Computed values

CaCl$_2$F$_8$ (P4/mcc)
functional: PBE0
mean atomic volume: 16.5 Å3/atom

CuGaCl$_4$ (P$\bar{4}$2c)
functional: HSE06+D3
mean atomic volume: 23.9 Å3/atom
measured: volume = 24.90 Å³/atom (288 K, diffraction)